According to PBEsol, Li2PbTa2O7 (I4/mmm) has a volume of 11.9 Å³ per atom.

At the MACE-MPA-0 (machine-learned potential) level, Lu2PtNiSb2 (R3m) shows a volume of 21.8 Å³ per atom.

At the PET-OMat-S (machine-learned potential) level, scheelite-type CaMoO4 (I41/a) shows a volume of 13.4 Å³ per atom. Measurements on it find a volume of 12.99 Å³/atom (298 K, diffraction).

According to PBEsol, AlAs4B3Ga4N4 (P3m1, trigonal) has a volume of 13.7 Å³ per atom.